Within DFT (r2SCAN), RbSnF3 in #160 is found to have a ρ_calc of 4.04 g/cm^3, an energy relative to competing phases of 84 meV per atom and a cohesive energy per atom of 3.95 eV atom⁻¹. NiZn5Ga in #12 was studied in DFT (r2SCAN), where its cell volume per atom equals 14.4 Å³ per atom. BaSnS2 in #14 was studied in r2SCAN+rVV10, where its cell volume per atom equals 28.1 Å³ per atom. As measured, it has a volume of 28.57 Å³/atom (diffraction). Within r2SCAN+U+rVV10, K2CuFeCl6 in P4/m is found to have a cell volume per atom of 22.7 Å³ per atom. Ba3AlAs3 in #64 was studied in r2SCAN+rVV10, where its ρ_calc equals 4.86 g/cm^3, its energy relative to competing phases equals -43 meV per atom and its cohesive energy per atom equals 4.09 eV atom⁻¹. In the lab, Ba3AlAs3 (Cmce) shows a density of 4.87 g/cm³ (orthorhombic, 200 K, from X-ray cell). chromium orthophosphate in #74 was studied in r2SCAN+U, where its cell volume per atom equals 11.9 Å³ per atom. Experiment gives it a volume of 11.74 Å³/atom (diffraction). MoReN in #187 was studied in DFT (r2SCAN), where its ρ_calc equals 14.07 g/cm^3, its cohesive energy per atom equals 6.26 eV atom⁻¹ and its density of states at the Fermi level equals 0.30 per eV per atom. Within r2SCAN+U, KCrV2O7 in #13 is found to have a calculated band gap of 1.85 eV. LiYbSb in #62 was studied in DFT (r2SCAN), where its enthalpy of formation equals -1.06 eV atom⁻¹. Within r2SCAN+rVV10, LiFeSiO4 in #82 is found to have an enthalpy of formation of -2.38 eV atom⁻¹. Within hybrid DFT (HSE06), FeWN2 in #194 is found to have a calculated band gap of 0.64 eV. Within DD-r2SCANH with spin-orbit coupling, Ca2MgMoO6 in #14 is found to have an energy by which the lowest direct gap exceeds the band gap with the DD-r2SCANH functional of 0.08 eV. MoCoGa8 in #221 was studied in DFT (r2SCAN), where its total magnetic moment per atom equals 0.00 Bohr magnetons per atom. Within DFT (r2SCAN), CsAgZrSe3 in #63 is found to have a shear elastic modulus of 21 GPa and a Young's modulus of 52 GPa. Be2Cr3F13 in #166 was studied in r2SCAN+U, where its enthalpy of formation equals -3.17 eV atom⁻¹. Within r2SCAN+U, CsSrCo4O7 in #146 is found to have a total magnetic moment per atom of 0.08 Bohr magnetons per atom. NbIrSi in #216 was studied in DFT (r2SCAN), where its ρ_calc equals 10.03 g/cm^3, its energy relative to competing phases equals 91 meV per atom and its cohesive energy per atom equals 6.92 eV atom⁻¹. Fe2UO6 in #162 was studied in r2SCAN+U, where its enthalpy of formation equals -2.31 eV atom⁻¹. Mg(HF)2(BF4)2 in #2 was studied in r2SCAN+rVV10, where its enthalpy of formation equals -2.87 eV atom⁻¹. Within DFT (r2SCAN), Mg2Ir3Ga in P-3m1 is found to have an enthalpy of formation of -0.45 eV atom⁻¹. Ca2Ni5B2 in #166 was studied in DFT (r2SCAN), where its ρ_calc equals 5.84 g/cm^3, its energy relative to competing phases equals 13 meV per atom, its cohesive energy per atom equals 4.75 eV atom⁻¹ and its density of states at the Fermi level equals 0.45 per eV per atom. Sc5Al2Si in #63 was studied in DFT (PBE), where its ρ_calc equals 3.01 g/cm^3, its energy relative to competing phases equals 41 meV per atom, its cohesive energy per atom equals 4.47 eV atom⁻¹ and its density of states at the Fermi level equals 1.07 per eV per atom. Within DFT (r2SCAN), Fe2NiN in #20 is found to have a cell volume per atom of 10.3 Å³ per atom. rubidium perchlorate in #216 was studied in DFT (PBE), where its cell volume per atom equals 20.1 Å³ per atom. As measured, it has a volume of 18.65 Å³/atom (diffraction). FeHfF6 in Immm was studied in r2SCAN+U, where its ρ_calc equals 4.30 g/cm^3 and its energy relative to competing phases equals 17 meV per atom. AuVF7 in #1 was studied in r2SCAN linear response, Monte Carlo, where its antiferromagnetic ordering temperature T_N from linear-response exchange parameters equals 56 K. SiAs2 in P-42m was studied in r2SCAN+rVV10, where its cell volume per atom equals 21.9 Å³ per atom. In experiments on SiAs2 (Pa-3), the volume is 18.21 Å³/atom (diffraction). K3ZnP2H in Cm was studied in hybrid DFT (HSE06), where its calculated lowest direct bandgap equals 2.17 eV. Within hybrid DFT (HSE06), KYBe4N4 in #140 is found to have a calculated lowest direct bandgap of 3.30 eV. Mn2NbAl in #225 was studied in DFT (r2SCAN), where its ρ_calc equals 6.34 g/cm^3, its energy relative to competing phases equals -10 meV per atom, its cohesive energy per atom equals 4.35 eV atom⁻¹ and its density of states at the Fermi level equals 0.73 per eV per atom. Within DFT (r2SCAN), NiPtAl4 in #123 is found to have a cell volume per atom of 16.1 Å³ per atom. Within hybrid DFT (HSE06), Th2CTe2 in #166 is found to have a calculated band gap of 0.00 eV.